DFT results

formula	space group	system	functional	volume [Å³/atom]	experiment
Rb2KP	Fm-3m, No. 225	-	optPBE-vdW	35.4	-
InAu4Pd	P-1, No. 2	-	BEEF-vdW	18.7	-
Ga2InN3	Imm2, No. 44	-	PET-OMAD-S (machine-learned potential)	12.6	-
wurtzite AlAs	P63mc	-	DFT-PBEsol	22.8	AlAs (F-43m): volume 22.67 Å³/atom (diffraction)
Mo2IrRh	P4/mmm	-	optPBE-vdW	15.0	-
LiInS2	P3m1	-	DFT-r2SCAN	20.4	LiInS2 (Pna21): volume 22.43 Å³/atom (diffraction)
CuRhIrTi	F-43m, No. 216	-	DFT-r2SCAN	13.7	-
BiCu2In	Pm, No. 6	at 8 gigapascals	DFT-r2SCAN	17.7	-
AlB2-type YSi2	-	+1.2% [1-100] uniaxial strain	DFT (LDA)	18.1	unstrained YSi2 (P6/mmm): volume 17.71 Å³/atom (diffraction)
NiPdF6	R-3, No. 148	-	DFT-r2SCAN	11.6	-
Al2Ga3InP4As2	Cm, No. 8	-	DFT-PBEsol	21.9	-
β-W	-	(110) biaxial strain, ε = -1.2%	DFT-PBEsol	15.7	unstrained W (Pm-3n): volume 16.42 Å³/atom (diffraction)
Au2ZrSr	P4/mmm, No. 123	-	DFT (LDA)	22.2	-
fcc Ir	Fm-3m, No. 225	+0.8% [110] uniaxial strain	DFT-r2SCAN	14.3	unstrained Ir (Fm-3m): volume 14.15 Å³/atom (diffraction)
Si7C	Pmm2, No. 25	-1.2% [010] uniaxial strain	DFT-HSE06	17.1	-
Cu2GeS3	Imm2, No. 44	-1.5% [010] uniaxial strain	DFT-PBEsol	17.8	-
AlB3N4	P-4m2	-	DFT (LDA)	6.8	-
PtNiF6	R-3, No. 148	(10-10) biaxial strain, ε = +1.5%	DFT-HSE06	12.8	unstrained PtNiF6 (R-3): volume 12.00 Å³/atom (diffraction)
rhombohedral NbKO3	R3m, No. 160	+1.5% [1-100] uniaxial strain	PET-OMAD-S+D3(BJ) (machine-learned potential)	12.6	unstrained NbKO3 (P4mm): volume 12.98 Å³/atom (diffraction)
ordered In0.5Ga0.5P	Cm, No. 8	-	DFT-PBEsol	22.6	-
Ba2MgCd3Ge4	C222	-0.5% biaxial strain in the (001) plane	DFT-r2SCAN	24.8	-
GaClBr2	P1, No. 1	-	rVV10	26.9	-
hcp Al	P63/mmc	-	r²SCAN-L	15.8	Al (Fm-3m): volume 16.60 Å³/atom (diffraction)
VSi	P213	-	PET-OMAD-S (machine-learned potential)	13.0	-